beta-molybdenum disilicide (space group P6₂22) / PBEsol / lattice constant a 4.580 Å / lattice constant c 6.574 Å [experimental value: a = 4.642, c = 6.529 Å (hexagonal C40, metastable phase)]
Pt5S2Se8 (space group P-3m1) / r2SCAN+D3(BJ)-ATM (remark: doubtful: it relaxed to a cell whose proportions differ from the given one's by over 8%) / density of states within about 0.4 eV of the Fermi level 0.110 states/eV per atom
trigonal GaAlNAs(112̄0) surface (space group P3m1), film thickness 7.1 Å / LDA / ionization potential 5.18 eV
hawleyite (cadmium sulfide) / PBEsol / lattice constant a 5.817 Å / density 4.875 g/cm³ / mean distance to the nearest neighbour 2.519 Å / shortest distance between two atoms 2.519 Å [experimental value: a = 5.811 Å (zincblende, 300 K), density 4.82 g/cm³ (cubic)]
orthorhombic GaAlN₂ (gallium aluminum nitride) (space group Pmc2₁) / MACE-MPA-0 (machine-learned potential) / formation energy -1.00 eV per atom
rhombohedral Ga₄PAs₃(112̄0) surface (space group R3m), film thickness 10.1 Å / PBEsol (remark: doubtful: it includes the strain energy of another functional's geometry) / surface energy 0.74 J/m²
hexagonal BaSn₃ intermetallic (space group P6₃/mmc) / r²SCAN (remark: doubtful: it includes the strain energy of another functional's geometry) / formation energy -0.44 eV per atom [experimental value: formation enthalpy -194.6 kJ/mol, or -0.5042 eV/atom]
TiSnSi2O8 (space group P3) / PBEsol / hole mass (harmonic mean over directions) 1.527 m_e
γ′-TaCo₃(111) surface, film thickness 6.2 Å / LDA (VWN) / density of states within about 0.2 eV of the Fermi level 1.792 states/eV per atom
orthorhombic Ga₅NP₃As(100) surface (space group Imm2), film thickness 7.5 Å / r2SCAN+D4 / surface energy 0.95 J/m²
orthorhombic HZO (space group Pban) / HSE06@PBE / calculated widest gap near the Fermi level 6.247 eV / calculated gap between filled and empty levels 6.247 eV
trigonal MgZn₂O₃ (magnesium zinc oxide) (space group P3m1), Fe_Zn (site 2 of 4), 1/12 substitution / HSEsol (remark: doubtful: the moment doesn't fit the electron count, so bands are partly filled on this k-mesh) / calculated widest gap near the Fermi level 2.457 eV / calculated gap between filled and empty levels 0.000 eV / net spin moment of the cell 4.222 μB / largest spin moment on one atom 3.738 μB [experimental value: MgZn2O3 (alloy, P63mc): band gap 3.99 eV (film, optical transmission)]
monoclinic CuTe₂Br (space group P2₁/c) / MACE-MPA-0 (machine-learned potential) / volume 30.9 Å³ per atom [experimental value: volume 28.44 Å³/atom (diffraction)]
orthorhombic HfTiSi₄ (hafnium titanium silicide) (space group Amm2), (010)-oriented surface, film thickness 3.6 Å / PBE / surface energy 1.93 J/m²
L12 Ni₃Fe(111) surface, film thickness 6.0 Å / PBE / net magnetic moment 1.22 μB per atom
orthorhombic GeSi₅(010) surface (space group Imm2), hydrogen-terminated film, 11.6 Å thick / PBEsol / ionization potential 4.55 eV
rhombohedral ZrTaC₂ (zirconium tantalum carbide) (space group R3̄m), neutral V_Zr, 28-atom host supercell, chemical potentials taken from the elemental phases / MACE-MPA-0 (machine-learned potential) / formation energy 5.78 eV
orthorhombic Ta₂AsP(010) surface (space group Imm2), film thickness 8.5 Å / SevenNet-l3i5 (machine-learned potential) / surface energy 2.12 J/m²
In2SbAs (space group P-4m2), (100) surface, 11.4 Å film / optB88-vdW (remark: doubtful: it includes the strain energy of another functional's geometry) / surface energy 0.53 J/m²
β-gallium telluride / PBE+D3(BJ) / volume 30.0 Å³ per atom [experimental value: GaTe (C2/m): volume 29.94 Å³/atom (diffraction)]
orthorhombic Ga₃NAs₂(100) surface (space group Imm2), film thickness 7.5 Å / PBEsol / electron affinity 3.96 eV
orthorhombic CsRbAg₄I₆ (cesium rubidium silver iodide) (space group Amm2), Te_I (site 4 of 4), 16.7% Te-doped / r2SCANh / calculated widest gap near the Fermi level 1.779 eV / calculated gap between filled and empty levels 1.087 eV / net spin moment of the cell 1 μB / largest spin moment on one atom 0.423 μB
FeNi₃I₄Br₄, 2D form / MACE-MPA-0 (machine-learned potential) (remark: doubtful: the cell and its end members may not have kept one structure) / energy of mixing from NiIBr and FeIBr as such sheets -0.393 meV/atom
chalcopyrite magnesium silicon nitride, neutral V_Si, supercell size: 32 atoms / PBEsol / calculated widest gap near the Fermi level 2.263 eV / calculated gap between filled and empty levels 0.226 eV [experimental value: undoped MgSiN2 (wurtzite-type superstructure, orthorhombic, Pna21): band gap 5.6 eV (powder, X-ray absorption and emission spectroscopy)]
monoclinic GeSn₂S₃Se₃ (space group Cm), 2D form, 2 monolayers / r²SCAN (remark: doubtful) / electron affinity 5.31 eV
orthorhombic HfSnO₄ (hafnium tin oxide) (space group Cmmm) / r²SCAN / volume 12.3 Å³ per atom
monoclinic platinum diarsenide(001) surface (space group C2/m), film thickness 5.5 Å / optB88-vdW / density of states within about 0.2 eV of the Fermi level 0.338 states/eV per atom
rhombohedral Zn₂STe (space group R3m) / r²SCAN / calculated widest gap near the Fermi level 0.744 eV / calculated gap between filled and empty levels 0.744 eV [experimental value: ZnS0.5Te0.5 (alloy): band gap 2.36 eV]
monoclinic SnSi₁₁ (tin silicide) (space group C2) / MACE-MPA-0 (machine-learned potential) / volume 21.6 Å³ per atom
orthorhombic ZrVP (zirconium vanadium phosphide) (space group Pnma) / PBE / density of states within about 0.4 eV of the Fermi level 0.500 states/eV per atom
rhombohedral Bi (space group R-3m) / optB88-vdW (remark: doubtful) / density of states within about 0.2 eV of the Fermi level 0.046 states/eV per atom
A15 niobium-tin / r²SCAN (remark: doubtful: the average over energy may be far from the value at the Fermi level itself, and can even change the other way) / density of states within about 0.4 eV of the Fermi level 1.009 states/eV per atom